DFT (LDA) run on AgCl in P42/mnm, #136 finished: atomic volume = 25.1 Å³ per atom [expt.: AgCl (Fm-3m): volume 21.33 Å³/atom (diffraction)]
r2SCAN+rVV10 run on Pb2Sn2SeS2Te in Amm2, #38 finished: ρ_calc = 7.012 g/cm3, avg. NN distance r_NN = 2.748 Å, lattice constant a = 8.617 Å, unit cell dimension b = 4.262 Å, unit-cell parameter c = 11.90 Å, mean nearest-neighbour distance of S = 2.536 Å
DFT-r2SCAN run on L12 VRh3, La_V, substituted fraction x = 1/8 finished: near-Fermi-level density of states (DOS, window half-width ≈ 0.4 eV) = 0.714 states/eV per atom
DFT-r2SCAN run on In4N2AsSb in Pmm2, #25, neutral Sb_As, 32-atom supercell finished: near-Fermi-level density of states (DOS, window half-width ≈ 0.4 eV) = 0.225 states/eV per atom